1. In4NP3 (R3m), (11-20) surface, 6.1 Å film: PBE computed minimum direct band gap 0.711 eV
2. C40 MoSi2: LDA (remark: doubtful: the gap is so narrow that the bands may be crossed or inverted) computed minimum direct band gap 0.520 eV
3. monoclinic HfPtS4 (No. 10), 2D slab, number of layers: 3: LDA (VWN) (remark: doubtful: the cells may differ in a second way, such as a distortion that only some of them made, so their differences needn't come from the stated change) computed minimum direct band gap 0.961 eV
4. alpha-quartz SiO2 (P3121), (0001) surface, 5.4 Å film: PBEsol computed minimum direct band gap 3.644 eV; vs expt.: bulk SiO2 (P42/mnm): optical gap = 8.75 eV (single crystal, 290 K, optical absorption threshold)
5. MgSe2Zn, thin (11-20)-oriented layer, ~8 Å thick: HSE06@PBE computed minimum direct band gap 3.382 eV
6. rock-salt MgO(0 0 1), d_slab = 12.7 Å: HSEsol computed minimum direct band gap 5.007 eV; vs expt.: bulk MgO (rock-salt, Fm-3m): band gap = 8.0 eV (approximate value)
7. cubic TeZn (No. 216): HSE06@PBE computed minimum direct band gap 2.230 eV; vs expt.: band gap = 2.25 eV (cubic, 300 K)
8. rhombohedral Bi2GeTe4 (No. 166): LDA (VWN) computed minimum direct band gap 0.472 eV; vs expt.: band gap = 0.18 eV